[WC] rhombohedral MgGa2P2 (R-3m, #166): ΔEf = -0.39 eV per atom
[DFT (PBEsol)] Co6Pd (C2/m), -3% biaxial strain in the (100) plane: calculated bandgap = 0.00 eV
[PET-MAD-S 1.6 (machine-learned potential)] monoclinic WO3 (P21/c), +1% uniaxial strain along [010] (remark: doubtful): strain energy = 0.593 meV/atom, axial stress under uniaxial loading (tensile positive) = 0.338 GPa
[DFT (PBEsol)] monoclinic TiIrPd2Si4 (Pm, #6), -1% biaxial strain parallel to (001): mean atomic volume = 14.0 Å3/atom
[DFT-LDA] fcc Ir (Fm-3m): K0 = 405 GPa [measured: bulk modulus 355 GPa (fcc, 300 K)]
[DFT (PBEsol)] γ-Ca2SiO4 (Pnma), +1.2% biaxial strain in the (010) plane: length of lattice vector a = 11.33 angstrom, b-axis length = 6.658 angstrom, lattice constant c = 5.132 angstrom, ρ = 2.955 g/cm3, average nearest-neighbor distance = 1.839 angstrom, shortest Si–neighbor distance in the first coordination shell = 1.641 angstrom [measured: Ca2SiO4 (Pnma): a = 11.211, b = 6.753, c = 5.074 Å (diffraction, on the paper's own axes); unstrained Ca2SiO4 (olivine, Pnma): density 2.969 g/cm³ (X-ray cell)]
[DFT (PBE)] inverse perovskite Ti3AlN: minimum optical phonon frequency ω_min at the Γ point (imaginary modes negative) = 143.7 cm-1
[DFT (PBEsol)] tetragonal NbTaMo2 (P4/mmm, #123): ρλ figure of merit for basal-plane transport = 6.588 10⁻¹⁶ Ω m², ρ0 × λ (∥ c) = 6.626 10⁻¹⁶ Ω m²
[rSCAN] In2GaP3 (P3m1): mean atomic volume = 23.8 Å3/atom
[HSE06 hybrid DFT] monoclinic SnGeS2 (Cm, #8) (remark: doubtful: the step to a band edge, which was taken from another method's bands, may not hold here): calculated bandgap = 0.00 eV
[DFT (PBE)] HfTaSe2Te2, two-dimensional (2D) nanosheet, with the lattice vectors of HfVSe2Te2 (remark: doubtful): vacuum work function = 4.67 eV
[r2SCAN meta-GGA] ZrNb3Al2C2 (P3m1), at 3 GPa: mean atomic volume = 14.9 Å3/atom
[DFT (PBE)] orthorhombic Ba2ZrTiO6 (Amm2, #38), -1.5% biaxial strain parallel to (001): electron effective mass = 0.66 m_0
[PET-OMat-S (machine-learned potential)] SnGe (P3m1), -1.2% biaxial strain in the (0001) plane: strain energy = 2.696 meV/atom, average in-plane normal stress (+ tensile, − compressive) = -1.185 GPa
[PBE+D3(BJ)] cristobalite-type BPO4, -3% biaxial strain parallel to (001): calculated direct band gap = 7.782 eV
[MACE-MPA-0 (machine-learned potential)] tetragonal Mg2GeTiO6 (P4/mmm, #123): ΔEf = -2.23 eV per atom